DFT results

MgGa2Se4 (magnesium gallium selenide) [R-3m, rhombohedral]
functional: HSE
calculated band-gap energy: 1.3 eV
measured: band gap = 2.2 eV (290 K, optical absorption)

NaMgPO4 (sodium magnesium phosphate) [P21, monoclinic]
functional: HSE
calculated band-gap energy: 6.4 eV

Tl4PbTe3 [I4/mcm]
functional: HSE
calculated band-gap energy: 0.4 eV
measured: band gap = 0.19 eV (tetragonal, single crystal, ellipsometry / UV-vis diffuse reflectance)

Ga1 Ge2 Te1 [P-3m1, trigonal]
functional: HSE
calculated band-gap energy: 0.9 eV

B2 Na1 O6 Ta1 [R-3c, rhombohedral]
functional: r²SCAN
calculated band-gap energy: 4.5 eV

RbH (rubidium hydride) [Pm-3m, cubic]
functional: r2SCAN+rVV10
calculated band-gap energy: 2.9 eV
measured: RbH (Fm-3m): band gap = 4.91 eV (powder, optical transmission)

Br1 Lu1 Se1 [Pmmn, orthorhombic]
functional: HSE06+D3
calculated band-gap energy: 3.0 eV

Li2HfI6 [P-31m]
functional: r2SCAN+rVV10
calculated band-gap energy: 2.1 eV

CuCl (cuprous chloride) [P3121, trigonal]
functional: HSE
calculated band-gap energy: 3.6 eV
measured: CuCl (F-43m): band gap = 3.31 eV

KLaTi2O6 [Amm2]
functional: HSE
calculated band-gap energy: 3.4 eV

Cs3 Ga1 O6 W1 [P2, monoclinic]
functional: r²SCAN
calculated band-gap energy: 3.9 eV

LiScPt2 [Fm-3m]
functional: r²SCAN
calculated band-gap energy: 0.0 eV

Au1 Na1 Te2 [P21/c, monoclinic]
functional: HSE
calculated band-gap energy: 0.1 eV

Cl1 I1 Nb1 S2 [P-1, triclinic]
functional: HSE
calculated band-gap energy: 2.2 eV

Cs3 Nb1 O8 [I-42m, tetragonal]
functional: DD-r2SCANH with spin-orbit coupling
calculated band-gap energy: 6.8 eV

Br1 O1 Tl3 [Pmma, orthorhombic]
functional: r2SCAN+rVV10
calculated band-gap energy: 0.8 eV

Ge1 K2 S4 Zn1 [I-4, tetragonal]
functional: r²SCAN
calculated band-gap energy: 3.0 eV

half-Heusler LuNiBi [F-43m, cubic]
functional: r2SCAN+rVV10
calculated band-gap energy: 0.2 eV

Ba2 O1 [Ibam, orthorhombic]
functional: HSE
calculated band-gap energy: 0.0 eV

cubic bismuth fluoride
functional: r²SCAN
calculated band-gap energy: 4.8 eV

K3V5O14 (potassium pentavanadate) [P31m, trigonal]
functional: r²SCAN
calculated band-gap energy: 2.5 eV

As4 Mg5 Sr1 [P-3m1, trigonal]
functional: HSE
calculated band-gap energy: 1.7 eV

Ge1 O4 Po1 [I41/amd, tetragonal]
functional: HSE
calculated band-gap energy: 4.4 eV

akimotoite (magnesium metasilicate) [R-3, rhombohedral]
functional: HSE
calculated band-gap energy: 8.2 eV
measured: MgSiO3 (enstatite, Pbca): band gap = 8.8 eV (300 K, normal-incidence specular reflectance)

AuCN (gold cyanide) [P6mm, hexagonal]
functional: GW (G0W0@r2SCAN)
calculated band-gap energy: 2.5 eV

K2O2 [Cmce]
functional: r2SCAN+rVV10
calculated band-gap energy: 2.9 eV

ZrMoSb [I4/mmm]
functional: r²SCAN
calculated band-gap energy: 0.0 eV

BiAsO4 (bismuth(III) arsenate) [Cmcm, orthorhombic]
functional: HSE
calculated band-gap energy: 4.7 eV

Ba1 H2 S1 Se1 [P-1, triclinic]
functional: r2SCAN+rVV10
calculated band-gap energy: 3.4 eV

AsCl5 (arsenic pentachloride) [Pmmn, orthorhombic]
functional: HSE
calculated band-gap energy: 2.4 eV

Li1 N1 O5 Zr3 [P3m1, trigonal]
functional: HSE
calculated band-gap energy: 4.3 eV

Tl2Sn2Te3 [R-3m]
functional: HSE
calculated band-gap energy: 0.3 eV